Formula  Space group  System  Functional  Remark  Result  expt.
Cr2Co3Ir3  Fmmm  +2.25% uniaxial strain along [100], other dimensions held  SevenNet-l3i5 (machine-learned potential)  -  elastic strain energy 6.381 meV/atom; uniaxial stress σ (positive in tension) 7.077 GPa  -
PtPdZnGa  P4mm, #99  -  r2SCAN+SOC  -  volume per atom 14.3 A^3/atom  -
Sc2SbO2  I4/mmm  -  BEEF-vdW  -  electronic density of states near the Fermi level (within about 0.2 eV) 0.127 states/eV per atom  -
chalcopyrite CdSiAs₂  I4̄2d, #122  -  PBEsol  -  volume per atom 23.8 A^3/atom  -
WAu  Pm3̄m, #221  -  PBEsol  -  unit-cell parameter a 3.198 Å; crystal density 19.33 g/cc; mean nearest-neighbour distance 2.770 Å  -
Ru₃Co₂Al₅  R3̄m, #166  -  r²SCAN  -  calculated E_gap 0.00 eV  -
K₂ScTlI₆  R3, #146  -  HSE06  -  calculated lowest direct bandgap 3.360 eV  -
MgCu₂F₁₂  P4̄m2, #115  -  r2SCAN+D3(BJ)  -  volume per atom 12.7 A^3/atom  -
In₃Ga₂N₅  I4̄m2, #119  -  MACE-MPA-0 (machine-learned potential)  -  E_f -0.14 eV/atom  -
Hf5Mn4Ru  P4/mmm  -  HSE06  doubtful: it relaxed to a cell whose proportions differ from the given one's by over 8%  E_f 0.03 eV/atom  -
CrNi₈  I4/mmm, #139  -  r²SCAN  -  E_f 0.03 eV/atom  -
orthorhombic CaTiO3  Pnma  -  DD-r2SCANH  -  calculated E_gap 4.37 eV  band gap 3.4 eV (single crystal)